Q: What does r2SCAN give for the (001) surface plane of Zn2P2S (I-4m2)?
A: The γ_surf is 0.68 J m-2.

Q: What does Boltzmann equation in the hybrid HSE06 give for chalcopyrite MgSiN2 (temperature: 300, grain: 20)?
A: The average κL at 300 K (HSE06, BTE) is 63.14 W/(m·K), the lowest principal lattice thermal conductivity (LTC) at 300 K from an HSE06 phonon BTE calculation is 57.81 W/(m·K), the max-to-min anisotropy ratio of the phonon thermal conductivity at 300 K from HSE06 BTE calculations is 1.14, the average fractional linewidth Γ/ω at T = 300 K from the HSE06 phonon BTE is 0.37 %, the fractional contribution of the wave-like channel to κph at T = 300 K (BTE, HSE06 force constants) is 0.55 % and the average lattice thermal conductivity at 300 K for a grain size of 20 nm (HSE06) is 13.7 W/(m·K).
Measurements on MgSiN2 (Pna21) find a thermal conductivity of 23 W/(m K) (polycrystal, 300 K).

Task: estimate the r2SCAN result for YAg3In2 (P-3m1).
Answer: average volume per atom 21.2 Å³/atom

Task: estimate the r2SCAN result for Sc6Fe16Ga7Si (Fm-3m).
Answer: mean linear thermal expansion coefficient at 300 K within the full quasi-harmonic approximation (r2SCAN) 9.1 ×10⁻⁶ K⁻¹, fraction of the positive contribution to thermal expansion canceled by modes with negative Grüneisen parameters at 300 K (r2SCAN) 14 % and estimated high-T (∂P/∂T)_V from r2SCAN 2.98 MPa/K

Q: What does r2SCAN+rVV10 give for the (10-1) surface plane of Na2AgSb2 (C2/m)?
A: The γ_surf is 0.45 J m-2.

Q: What does r2SCAN give for keatite (SiO2) (P43212)?
A: The average volume per atom is 13.6 Å³/atom.
As measured, it has a volume of 13.34 Å³/atom (diffraction).

Q: What does r2SCAN give for LiAl3SiAs2 (P3m1) (temperature: 300, carriers: holes, doping: 19)?
A: The effective polar optical phonon energy is 45 meV and the longitudinal modulus used as AMSET input is 137 GPa.

Task: estimate the r2SCAN result for kyawthuite (BiSbO4).
Answer: ρ 8.31 g cm⁻³, signed distance to the hull of all other phases (positive above) -73 meV atom⁻¹ and crystal binding energy relative to isolated atoms 4.21 eV atom⁻¹

Q: What does r2SCAN+rVV10 give for Ga4AsN5 (Pm) (without spin polarization)?
A: The calculated lowest direct bandgap is 2.26 eV.

Task: estimate the r2SCAN result for the (110) surface plane of LiSbSe2 (Fd-3m).
Answer: γ_surf 0.27 J m-2

Task: estimate the r2SCANh result for Hg8ZrTi7O24 (R3).
Answer: average volume per atom 11.7 Å³/atom

Task: estimate the r2SCAN result for ZnRh2Se4 (Fd-3m).
Answer: ρ 6.83 g cm⁻³, signed distance to the hull of all other phases (positive above) 5 meV atom⁻¹ and crystal binding energy relative to isolated atoms 3.81 eV atom⁻¹